DFT results

Sr₂Y₂CP₂ (P-6m2), uniaxial strain ∥ [1-100]: +3% by PBEsol -> lattice parameter along the a axis 4.209 Å, c 12.35 Å, density 3.833 g/cm³, average distance from each atom to its closest neighbor 2.720 Å, shortest Y–neighbor distance in the first coordination shell 2.394 Å, maximum distance from Y to its first-shell neighbors 2.942 Å
α-Sn (Fd-3m) by PBEsol -> mean atomic volume 34.7 A^3/atom [experimental value: volume = 34.19 Å³/atom (diffraction)]
InAl2P2As (Imm2) by PET-OMAD-S (machine-learned potential) -> G_Hill 35.14 GPa, modulus of elasticity (Hill average) 90.54 GPa, Poisson's ratio (Hill) 0.288, empirically predicted hardness HV 5.306 GPa, vL (polycrystal) 5.633 km/s, isotropic aggregate VS 3.072 km/s
α-Ti₃AlC₂ by r²SCAN -> mean atomic volume 12.7 A^3/atom
TaW2MoS8 (P-6m2), -0.5% biaxial strain in the (0001) plane by PBE+D3(BJ) -> lattice parameter along the a axis 3.174 Å, c 24.12 Å, density 7.110 g/cm³, average distance from each atom to its closest neighbor 2.417 Å, shortest W–neighbor distance in the first coordination shell 2.411 Å, maximum distance from W to its first-shell neighbors 2.411 Å
B3 MgSe by PBE -> Poisson's ratio (Hill) 0.340, vL (polycrystal) 4.581 km/s, isotropic aggregate VS 2.257 km/s, elastic-constant Debye temperature TD 251.7 K
MgZnO2 (Ima2), +2.25% uniaxial strain along [010], other dimensions held by HSE06@PBE -> computed Eg^dir 3.468 eV [experimental value: MgZnO2 (alloy, P63mc): band gap = 4.5 eV (film)]
TaNbCN (P3m1), at p = 2.5 GPa by PW91 -> mean atomic volume 10.9 A^3/atom
alpha′-CoFe by RPBE -> electronic DOS in a window of about ±0.2 eV centered on the Fermi energy 0.674 states/eV per atom, spin polarization near the Fermi level -57.60 %, G_Hill 86.76 GPa, modulus of elasticity (Hill average) 222.6 GPa, stiffness matrix element C11 242.5 GPa, stiffness matrix element C12 135.3 GPa
TiMoTe₄ (C2/m), uniaxial strain ∥ [010]: -1% by rev-vdW-DF2 -> lattice parameter along the a axis 28.14 Å, cell length b 3.558 Å, c 6.348 Å, density 7.013 g/cm³, average distance from each atom to its closest neighbor 2.741 Å, shortest Ti–neighbor distance in the first coordination shell 2.752 Å
CoNiSi₂ (P2₁), uniaxial strain ∥ [100]: -2.4% by PBEsol -> maximum distance from Ni to its first-shell neighbors 2.746 Å, mean ε_trans 0.796 %
ScF3 (R-3c) by PBEsol -> mean atomic volume 16.3 A^3/atom [experimental value: ScF3 (Pm-3m): volume = 16.15 Å³/atom (300 K, diffraction)]
K₅Ag₃ (P3m1) by PBEsol -> electronic DOS in a window of about ±0.2 eV centered on the Fermi energy 0.525 states/eV per atom
19H-SiC (P3m1) by PBE -> mean atomic volume 10.5 A^3/atom [experimental value: volume = 10.34 Å³/atom (diffraction)]
PtSe2, sheet, -2.4% uniaxial strain in its plane, at right angles to a shortest lattice vector by PW91 (remark: doubtful) -> me* 0.28 mₑ
InGaN₂ (P-4m2), uniaxial strain ∥ [100]: -2% by PBEsol -> computed Eg^dir 0.235 eV [experimental value: In0.5Ga0.5N (alloy, wurtzite, P63mc): band gap = 1.75 eV (film, 295 K, optical absorption)]
CoRhPt₂Cu₂ (Pmm2) by PET-OMat-S (machine-learned potential) (remark: without LO-TO splitting) -> highest Γ-point phonon frequency 223 cm⁻¹
Cd₂STe (P6₃mc), P3m1 ordering, 50% unlike pairs by r²SCAN -> mean atomic volume 30.1 A^3/atom
CdHg₄Se₅ (I-4m2) by PET-OMat-S (machine-learned potential) -> E_form -0.28 eV atom⁻¹
MoReS₄ (Cm), +0.5% (100) biaxial strain by PBE+D3(BJ) -> mean atomic volume 17.2 A^3/atom
C, sheet, uniaxially strained in-plane by +1%, normal to a shortest lattice vector by revPBE -> vacuum work function 4.19 eV
Mg₂GeO₄ (P-3m1), +0.5% (0001) biaxial strain by PBE -> energy difference ΔE with respect to the unstrained lattice 0.247 meV atom⁻¹, half-trace of the in-plane stress tensor (compression negative) 1.035 GPa
In2Ga2N3As (Pm) by GFN1-xTB (tight binding) -> lowest optical-branch frequency at the BZ center (negative for an imaginary mode) 37.37 cm⁻¹
LaOs3Si2 (P6/mmm) by PBEsol -> E_form -0.41 eV atom⁻¹